wurtzite GaP, (10-10) face, 10.1 Å thick film; DFT-r2SCAN; computed band gap Eg: 1.76 eV; vs lab value: GaP (P63mc): band gap = 2.19 eV (nanostructure, film, 10 K, photoluminescence excitation)
hafnium titanium nitride HfTiN2 (#123), (110) face, 8.8 Å thick film; DFT-PBE; E_vac − EF: 2.24 eV